DFT results

CsTa6S8 [P-6] / linear response in r²SCAN / r2SCAN electron-phonon coupling strength 0.51
CaTaNbO4 [Pma2, orthorhombic] / r²SCAN / total magnetic moment per atom 0.00 Bohr magnetons per atom
Hg2TiO4 [Fddd, orthorhombic] / r²SCAN+U / formation enthalpy -1.62 eV/atom
K2NaMoO3F3 [R3], gap: G0W0 / the Bethe-Salpeter equation (on r²SCAN's bands) / Eb^BSE (lowest singlet exciton) 3.267 eV / energy separation from S1 to the first bright excitonic state 1486 meV / energy spacing from the lowest singlet exciton (S1) to the first nondark one 255 meV / total oscillator strength of the lowest bright exciton 0.44 per nm³ / oscillator strength f of the lowest-energy bright exciton, maximized over light polarization 0.7 per nm³ / exciton singlet–triplet splitting 517.5 meV
Ag3NiCoMnO6 [C2, monoclinic], temperature: 300 / Boltzmann equation in r²SCAN+U / mean fractional linewidth ⟨Γ/ω⟩ at T = 300 K from the r2SCAN+U phonon Boltzmann equation 0.70 % / proportion of κ_lat due to intermode phonon tunnelling at 300 K (Boltzmann transport, r²SCAN+U) 1.37 %
Sc2O2S [P63/mmc, hexagonal] / DD-r²SCANH / calculated VBM–CBM gap 3.58 eV
LiZnBS3 [Cc] / r²SCAN / calculated VBM–CBM gap 2.90 eV
HfO2 [C2/m, monoclinic], (40-1) surface / r²SCAN / E_surf 1.19 J/m^2
WAl2 [P6422] / r²SCAN / width of the hyperbolic energy window 0.00 eV / chroma in the L*a*b* color space 17 / lightness index L* 72 / a* 5 / b* (yellowness/blueness) 16 / smallest eigenvalue of the plasma frequency tensor 2.69 eV
Pb7Sb2F20 [C2/m, monoclinic] / r²SCAN+rVV10 / total (electronic + ionic) dielectric constant 38.8
RbInSb4 [C2], temperature: 600, bands: hse06, carriers: electrons, doping: 19 / perturbation theory (r²SCAN) / high-frequency dielectric constant ε∞ used in the AMSET calculation 10.7
HgAsP [R3m, rhombohedral] / an optimally tuned hybrid with spin-orbit coupling / calculated VBM–CBM gap 0.91 eV
Pb2ThZrO6 [P4bm], (100) surface / r²SCAN / E_surf 0.88 J/m^2
La2O [P4/mmm, tetragonal] / r²SCAN / shear modulus G 29 GPa / modulus of elasticity 77 GPa
Cs4MgBi2 [I4/mcm], (211) surface / r²SCAN / E_surf 0.06 J/m^2
CuAlS2 [P-42c], (102) surface / r²SCAN (remark: may be polar) / E_surf 0.75 J/m^2
HgWSe2 [P-6m2, hexagonal] / r²SCAN+rVV10 / total magnetic moment per atom 0.00 Bohr magnetons per atom
SiPS [Pbam, orthorhombic], temperature: 300 / Boltzmann equation in the hybrid HSE06 / mean phonon thermal conductivity at 300 K from Boltzmann transport with the HSE06 hybrid functional 16.42 W/(m K) / HSE06 lattice thermal conductivity along the least conductive direction at 300 K 10.09 W/(m K) / maximum-to-minimum directional phonon thermal conductivity ratio at 300 K from HSE06 2.9 / mean relative phonon linewidth at 300 K (HSE06) 0.9 % / fractional contribution of the wave-like channel to κph at T = 300 K (BTE, HSE06 force constants) 0.71 %
V2Be3Zn [P63/mmc, hexagonal] / GGA-PBEsol / D_calc 5.20 g cm⁻³ / E_hull (compound itself excluded from the hull) 26 meV atom⁻¹ / Fermi-level density of states 0.60 per eV per atom
Cs2BaIr [Cmcm], (023) surface / r²SCAN+rVV10 / WF 1.93 eV
AgSbS2 [C2/c, monoclinic], temperature: 300 / Boltzmann equation in PET-MAD, on a structure that the potential relaxed and DFT didn't / mean LTC at 300 K (phonon Boltzmann equation, machine-learned force field) 0.63 W/(m K) / κL along the highest-κL direction (BTE, MLIP, 300 K) 0.82 W/(m K) / κL along the lowest-κ direction at 300 K (MLIP, BTE) 0.47 W/(m K) / κL anisotropy (max/min) at 300 K from the phonon BTE with an ML potential 1.76 / isotropic average of κl at 300 K in the absence of isotopic disorder (MLFF-based Boltzmann transport calculation) 0.63 W/(m K) / mode-averaged relative phonon linewidth ⟨Γ/ω⟩ (MLFF + BTE, 300 K) 4.50 %; vs experiment: AgSbS2 (alloy, Fm-3m): thermal conductivity = 0.4 W/(m K) (300 K)
YInSe3 [R3m] / r²SCAN+rVV10 / cell volume per atom 28.6 Å^3/atom
ZrN [P-3m1, trigonal] / r²SCAN+rVV10 / width of the hyperbolic energy window 0.00 eV / chroma in the L*a*b* color space 19 / lightness index L* 69 / a* 7 / b* (yellowness/blueness) 17 / smallest eigenvalue of the plasma frequency tensor 3.47 eV
Sr5Ta4O15 [P-3m1, trigonal] / HSE / formation enthalpy -3.12 eV/atom
SrTa2O6 [P-31m, trigonal] / r²SCAN / total magnetic moment per atom 0.00 Bohr magnetons per atom
NaGe3P3 [Pmc21, orthorhombic] / HSE / calculated smallest direct gap 2.14 eV
KAgTa2Si4O14 [Pc] / r²SCAN / D_calc 4.64 g cm⁻³ / E_hull (compound itself excluded from the hull) 14 meV atom⁻¹ / cohesive energy (E_coh) 6.37 eV/atom
AlSi3C3N [R3m, rhombohedral] / HSE / calculated VBM–CBM gap 2.23 eV
Cs2In2O3 [R32, rhombohedral] / HSE / calculated smallest direct gap 2.33 eV
Mg2ZnP2 [P3m1, trigonal] / r²SCANh / total (electronic + ionic) dielectric constant 23.2
CaCo2Ni2 [I4/mmm, tetragonal] / r²SCAN / formation enthalpy 0.16 eV/atom
Ca4MgS5 [Immm, orthorhombic], (001) surface / r²SCAN / E_surf 0.47 J/m^2